Experiment gives Cu2O (Pn-3m) a band gap of 2.1 eV (298 K). When cuprite Cu₂O is calculated with HSEsol, the computed energy gap is 2.05 eV. When CdHg₂S₄Zn(0 1 0) [Cm] (thickness t = 4.1 Å) is calculated with HSE06@PBE, the computed energy gap is 2.59 eV. We ran PBE0 on Cd4TeSe3 [P-43m] and found that its computed energy gap is 1.83 eV. As measured, bulk YN (Fm-3m) has a band gap of 1.5 eV. When the (001) surface of rock-salt YN [Fm-3m] (12.3 Å film) is calculated with HSE06@PBE, the computed energy gap is 1.36 eV. We ran HSE06@PBE on Cs2GeF6 [P-3m1] and found that its computed energy gap is 8.53 eV. When O4TiZr (alloy, Pbcn) is measured, the band gap is 3.65 eV (diffuse reflectance at room temperature). When O₄TiZr [P2₁/c] is calculated with DFT-HSE06, the computed energy gap is 3.73 eV. Measurements on Al0.5In0.5N (alloy, wurtzite, P63mc) find an optical gap of 2.56 eV (film, sputtered on sapphire, degenerate n-type 10^20-10^21 cm-3, Burstein-Moss shifted). When the (11-20) surface of InAlN2 [P3m1] (8.3 Å film) is calculated with DFT-HSE06, the computed energy gap is 2.01 eV. As measured, bulk MgO (Fm-3m) has a band gap of 7.8 eV (direct). We ran DFT-PBE on h-MgO(0001) [P6₃/mmc] (thickness t = 6.3 Å) and found that its computed energy gap is 3.28 eV. We ran HSE06@PBE on CaF₄Sr(11-20) [R-3m] (thickness t = 4.0 Å) and found that its computed energy gap is 7.91 eV. When MgCdIn4S8 [F-43m] is calculated with HSE03, the computed energy gap is 2.34 eV. When the (11-20) surface of Be2Cd2HgTe5 [R3m] (6.4 Å film) is calculated with PBE+D3(BJ), the computed energy gap is 1.33 eV. We ran optB88-vdW on the (11-20) surface of GaBSb2 [P3m1] (4.0 Å film) and found that its computed energy gap is 0.91 eV. When MnSn₂(1 0 1) [I4/mcm] (thickness t = 8.2 Å) is calculated with DFT-PBE, the computed energy gap is 0.00 eV. When Li₄N₂Sr(1 1 0) [I4₁/amd] (thickness t = 5.4 Å) is calculated with vdW-DF-cx (remark: doubtful: the gap is so narrow that the bands may be crossed or inverted), the computed energy gap is 0.03 eV. When a freestanding sheet of Se₄SnZr [P2/m] (layer count 1) is calculated with r2SCAN+D3(BJ)+SOC, the computed energy gap is 0.00 eV. In the lab, bulk PbS (Fm-3m) shows a band gap of 0.41 eV (direct). When a (0 0 1) slab of galena (PbS) (thickness t = 15.0 Å) is calculated with DFT-PBEsol, the computed energy gap is 0.65 eV.